{"formula": "tetragonal NbSn2", "sg": "I4/mmm", "xc": "DFT-r2SCAN", "atomic volume [Å³/atom]": 21, "lab value": "NbSn2 (Fddd): volume 22.19 Å³/atom (diffraction)"}
{"formula": "Cu2HgSnS4", "sg": "I-42m", "xc": "DFT (LDA)", "atomic volume [Å³/atom]": 20}
{"formula": "Ba2InP2", "sg": "Cmc21", "xc": "SevenNet-0 (machine-learned potential)", "remark": "doubtful: it relaxed to a cell whose proportions differ from the given one's by over 8%", "atomic volume [Å³/atom]": 32}
{"formula": "trigonal ZrTaBSn", "sg": "P3m1", "xc": "OFR2", "atomic volume [Å³/atom]": 17}
{"formula": "orthorhombic MoCu5", "sg": "Cmmm", "xc": "BEEF-vdW", "atomic volume [Å³/atom]": 13}
{"formula": "orthorhombic Cu2CdSiSe2Te2", "sg": "Fmm2", "case": "(100) plane strained biaxially by -0.75%", "xc": "DFT-HSE06", "atomic volume [Å³/atom]": 25}
{"formula": "Zr4N2O5", "sg": "I4cm", "case": "+2% biaxial strain in the (110) plane", "xc": "MACE-MPA-0+D3(BJ) (machine-learned potential)", "atomic volume [Å³/atom]": 12}
{"formula": "tetragonal carbon dioxide", "sg": "P42/mnm", "case": "under an applied pressure of 0.5 GPa", "xc": "PET-MAD-S 1.6+D3(BJ) (machine-learned potential)", "atomic volume [Å³/atom]": 14, "lab value": "CO2 (Pa-3) at ambient pressure: volume 14.82 Å³/atom (150 K, diffraction)"}